DFT results

We ran MS2 on zinc-blende indium(III) phosphide and found that its isotropic shear modulus is 32.5 GPa, its polycrystalline Young's modulus E is 84.1 GPa, its aggregate Poisson's ratio is 0.293, its second-order elastic constant C11 is 96.1 GPa, its second-order elastic constant C12 is 53.3 GPa and its second-order elastic constant C13 is 53.3 GPa. Measurements on it find a shear modulus of 36.5 GPa (zincblende, isotropic polycrystal average), a Young's modulus of 93.8 GPa (zincblende, isotropic polycrystal average), a Poisson's ratio of 0.36, a C11 of 101.1 GPa and a C12 of 56.1 GPa.